1. PbSe (C2/m): rev-vdW-DF2 G$_{Hill}$ 12.59 GPa, Young's modulus (Voigt–Reuss–Hill average) 31.95 GPa, Poisson's ratio ν$_H$ in the Hill approximation 0.269 [measured: PbSe (Fm-3m): shear modulus 26.2 GPa (isotropic average of measured elastic constants), Poisson's ratio 0.27 (polycrystal, PECS sintered); PbSe (rock salt, Fm-3m): Young's modulus 65.2 GPa (ultrasonic sound velocity)]
2. Ga$_2$AgAsS$_2$ (F222): PBEsol G$_{Hill}$ 27.04 GPa, Young's modulus (Voigt–Reuss–Hill average) 71.88 GPa, Poisson's ratio ν$_H$ in the Hill approximation 0.329, polycrystalline longitudinal sound velocity 4.633 km s⁻¹, S-wave velocity of the polycrystalline material 2.338 km s⁻¹, Debye temperature (elastic) 280.2 K
3. Cd$_4$MgO$_5$ (I-4): PBEsol G$_{Hill}$ 21.06 GPa, Young's modulus (Voigt–Reuss–Hill average) 59.34 GPa, elastic stiffness constant C$_{11}$ 129.2 GPa, elastic stiffness constant C$_{12}$ 92.37 GPa, elastic stiffness constant C$_{13}$ 102.2 GPa
4. BiBaLiICl$_5$ (P1): PBEsol G$_{Hill}$ 8.06 GPa, Young's modulus (Voigt–Reuss–Hill average) 21.66 GPa, maximum zone-centre phonon frequency ω$_{max}$ of the modelled cell 261.8 cm-1, LiBaBiCl$_6$–LiBaBiI$_6$ mixing energy (P312 endmembers as reference) -4.196 meV atom⁻¹, Poisson's ratio ν$_H$ in the Hill approximation 0.344, polycrystalline longitudinal sound velocity 2.924 km s⁻¹